Simulation summary

When Pb replacing Ag (PbAg) in Rb5AgO2Te (P4/mmm, #123) (substitution level 1/4) is calculated with SOGGA, the M_tot per cell is 1 μB and the largest on-site spin moment is 0.130 μB.
When a sheet of Nb2Se3 (P3m1) (2 layers) is calculated with optB88-vdW (remark: doubtful), the vacuum work function is 5.39 eV.
When Te replacing S (TeS) (site 2 of 4) in MgZn3S2Se2 (P3m1, #156) (substitution level 1/12) is calculated with PET-OMat-S (machine-learned potential), the substitution energy is 0.75 eV.
When MgGeO3 ilmenite is calculated with hybrid DFT (HSE06), the mean atomic volume is 9.7 Å³/atom. Experiment gives it a volume of 9.67 Å³/atom (diffraction).
We ran DFT-LDA on Cl replacing Se (ClSe) (next to 3 Ti) in TiSn2S2Se4 (P-3m1, #164) (substitution level 1/16) and found that its calculated HOMO-LUMO gap is 0.000 eV.
We ran DFT (PBEsol) on the neutral H interstitial (H(i)) in AuBiOS (Cmme, #67) (32 atoms per supercell) and found that its density of states within about 0.4 eV of the Fermi energy is 0.101 states/eV per atom.
We ran DFT-LDA on the (111) surface of cesium cerium chloride (Cs2CeCl6) (Fm-3m, #225) (18.3 Å slab) and found that its ionization potential (IP) is 7.21 eV.
When a neutral Se vacancy (site 2 of 4) in Zr2TiS2Se4 (P3m1) (36-atom cell, from the pure elements) is calculated with PET-MAD-S 1.6+D3(BJ) (machine-learned potential), the defect formation enthalpy ΔH_f is 3.30 eV.
We ran DFT (PBEsol) on the (010) surface of lithium lanthanum niobium oxide (LiLa2NbO6) (P2_1/c, #14) (5.8 Å slab) and found that its electron affinity χ is 1.78 eV.
We ran TM on the (110) surface of titanium sulfide (Ti3S) (Cmcm, #63) (9.4 Å slab) and found that its density of states within about 0.2 eV of the Fermi energy is 0.822 states/eV per atom.
When the (100) surface of Np2Pt2In (P4/mbm) (3.8 Å film) is calculated with MACE-MPA-0 (machine-learned potential) (remark: not the ground state), the specific surface energy is 1.22 J/m^2.
When Sn4Si2Ge5N (Cm, #8) (small pair separation) is calculated with DFT (r2SCAN), the density of states within about 0.4 eV of the Fermi energy is 0.137 states/eV per atom.
We ran DFT (r2SCAN) on intermetallic MgCu9In2 (C2/m, #12) and found that its density of states within about 0.4 eV of the Fermi energy is 0.361 states/eV per atom.
When zinc cadmium telluride (ZnCd2Te3) (Cmc2_1, #36) is calculated with PET-MAD-S 1.6 (machine-learned potential), the polycrystalline shear modulus in the Voigt-Reuss-Hill approximation is 15.34 GPa, the isotropic Young's modulus in the Voigt–Reuss–Hill (VRH) scheme is 40.89 GPa, the highest phonon frequency at q = 0 for the cell used in the calculation is 173.5 1/cm, the Voigt-Reuss-Hill Poisson ratio ν_VRH is 0.333, the longitudinal sound velocity v_l (polycrystalline) is 3.283 km s⁻¹ and the S-wave velocity of the polycrystalline material is 1.643 km s⁻¹.
We ran DFT (r2SCAN) on Ag replacing Au (AgAu) in intermetallic Pt3Au (Cmmm, #65) (substitution level 1/8) and found that its density of states within about 0.4 eV of the Fermi energy is 1.085 states/eV per atom.
We ran BEEF-vdW on Sc replacing Ta (ScTa) in intermetallic TaNi5 (Cmmm, #65) (substitution level 1/6) (remark: doubtful: it includes the strain energy of another functional's geometry) and found that its substitution energy is -0.28 eV.
When the (001) surface of intermetallic PdAuCu3 (C2/c, #15) (6.5 Å slab) is calculated with DFT (PBEsol), the vacuum work function is 5.08 eV.
We ran DFT (PBEsol) on a (001) slab of intermetallic Ir2In5 (~11 Å thick) and found that its vacuum work function is 4.14 eV.
When HfGe4SiN8 (R3m, #160) is calculated with hybrid DFT (HSE06), the calculated widest DOS gap near the Fermi level E_F is 2.746 eV and the calculated HOMO-LUMO gap is 2.746 eV.
When the neutral H interstitial (H(i)) in calcium lead iodide (Ca2PbI6) (P-31m, #162) (27 atoms per supercell) is calculated with DFT-LDA, the M_tot per cell is 1 μB and the largest on-site spin moment is 0.203 μB.
We ran hybrid DFT (HSE06) on the (100) surface of intermetallic NbRhPtCu (I-4m2, #119) (7.8 Å slab) and found that its density of states within about 0.2 eV of the Fermi energy is 0.705 states/eV per atom.
When a neutral Cu-on-Al antisite defect (CuAl) in intermetallic TaCuAl2 (P4/mmm, #123) (32 atoms per supercell) is calculated with DFT-LDA, the density of states within about 0.4 eV of the Fermi energy is 0.308 states/eV per atom.
We ran WC on Sb replacing S (SbS) in silver copper titanium sulfide (Ag2Cu2TiS4) (I-42m, #121) (substitution level 1/16) (remark: doubtful) and found that its M_tot per cell is 0.048 μB and its largest on-site spin moment is 0.006 μB.
When the (111) surface of thallium rhenium chloride (Tl2ReCl6) (Fm-3m, #225) (11.2 Å slab) is calculated with DFT (r2SCAN) (remark: not the ground state), the net magnetization is 0.33 μB/atom.
We ran hybrid DFT (HSE06) on the (110) surface of laurionite-type SrHOI (9.2 Å slab) and found that its calculated minimum direct band gap is 4.447 eV.
When YLuH2O2S2 (Pm, #6) is calculated with DFT (PBEsol), the ⟨ε_∞⟩ is 5.137 and the polarization-averaged long-wavelength refractive index is 2.267.
We ran DFT (r2SCAN) on a neutral In-on-As antisite defect (InAs) (next to 4 Al) in indium gallium aluminum arsenide (InGa2Al3As6) (Pmm2, #25) (vs. pure elements, 24 atoms/cell) (remark: doubtful) and found that its defect formation enthalpy ΔH_f is 3.64 eV.
When the (110) surface of intermetallic MgScAu2 (Fm-3m, #225) (7.0 Å slab) is calculated with r2SCAN+SOC, the density of states within about 0.2 eV of the Fermi energy is 0.472 states/eV per atom.
When a neutral S-site vacancy (VS) (site 3 of 4) in Pt4S4Se3Te (Pm, #6) (vs. pure elements, 24 atoms/cell) is calculated with HSE06+D3(BJ) (remark: doubtful: it includes the strain energy of another functional's geometry), the defect formation enthalpy ΔH_f is 2.63 eV.
When the (010) surface of Ga2Al3AsSb4 (Cm, #8) (4.3 Å slab) is calculated with rMS-RPBEl, the electron affinity χ is 3.53 eV.
We ran SevenNet-l3i5+D3(BJ) (machine-learned potential) on potassium gold bromide (K2AuBr5) (C2/m, #12) and found that its highest phonon frequency at q = 0 for the cell used in the calculation is 212.9 1/cm.
When the neutral H interstitial (H(i)) in palladium indium fluoride (Pd2InF8) (C2/m, #12) (vs. pure elements, 33 atoms/cell) is calculated with PET-MAD-S 1.6 (machine-learned potential), the defect formation enthalpy ΔH_f is -0.52 eV.